First-principles data

compound  space group  system  observed  functional  remark  result
ScAl2N3  P63mc  -  -  DFT (PBEsol)  -  cell volume per atom 11.6 Å^3/atom
cotunnite HfO$_{2}$  -  at 4.5 GPa  HfO2 (monoclinic, P21/c) at ambient pressure: smallest direct gap 5.61 eV (powder, 300 K, diffuse reflectance)  PBE0@PBE  -  calculated E$_{g}$^dir 5.825 eV
AlIn$_{2}$As$_{2}$Sb  P3m1, trigonal  -  -  PET-MAD-S 1.6 (machine-learned potential)  without LO-TO splitting  ω$_{max}$(Γ) 322 cm^-1
CdZnS2  P-4m2  -  -  DFT (PBEsol)  -  lowest Γ-point phonon frequency excluding acoustic modes (imaginary reported as negative) 61.83 cm^-1